Calculations on cubic Tl2Mg6N [Fm-3m] with rev-vdW-DF2 yield an energy of formation of -0.3 eV per atom.
Calculations on calcium ferrite-type In2SrO4 (biaxially strained by -3% in the (010) plane) with r2SCAN yield a lattice constant a of 9.554 Å, a lattice constant b of 3.348 Å, a lattice constant c of 11.19 Å, a density of 7.073 g/cm³, a mean distance to the nearest neighbour of 2.185 Å and a shortest distance from In to its first shell of neighbours of 2.098 Å. In experiments on In2SrO4 (Pnma), a = 9.809, b = 3.265, c = 11.449 Å (diffraction, on the paper's own axes).
With r2SCAN, we obtain for orthorhombic ScSi2 [Cmcm] (in the unit cell of ScGe2) a mean distance to the nearest neighbour of 2.646 Å and a mean distance from the Si site to its 8 nearest neighbours of 2.789 Å.
Calculations on rhombohedral InAgSe2 [R-3m] (biaxially strained by +1.5% in the (11-20) plane) with r2SCAN yield a strain normal to the (11-20) plane of -1.206 %.
With PBEsol, we obtain for orthorhombic SnAu2BaSe4 [I222] an energy of formation of -0.7 eV per atom.
With MACE-MPA-0 (machine-learned potential), we obtain for tetragonal Mg2Pt2La [P4/mmm] a lowest optical phonon at the zone centre (negative if imaginary) of 56.37 cm⁻¹.
Calculations on CuPdAu7 [P312] with PBEsol yield a longitudinal speed of sound in a polycrystal of 3.494 km/s, a transverse speed of sound in a polycrystal of 1.290 km/s and an elastic Debye temperature of 172.3 K.
With SCAN, we obtain for orthorhombic NiTiHfSi3 [Amm2] a density of states within about 0.2 eV of the Fermi level of 0.663 states/eV per atom.
Calculations on orthorhombic RuSi [Pnma] (in the unit cell of PtSi) with r2SCAN yield a density of states within about 0.2 eV of the Fermi level of 0.838 states/eV per atom.
With LDA, we obtain for rhombohedral ScCsSeTe [R3m] a hole mass (harmonic mean over directions) of 0.320 m_e.
With PBEsol, we obtain for LiCrO2 [Cmcm] a density of 4.354 g/cm³, a mean distance to the nearest neighbour of 2.005 Å, a lattice constant a of 2.899 Å, a lattice constant b of 4.830 Å, a lattice constant c of 9.909 Å and a mean distance from the Li site to its 2 nearest neighbours of 2.083 Å.
Calculations on orthorhombic ZnHg2SeTe2 [Imm2] with LDA yield a calculated band gap of 0.0 eV.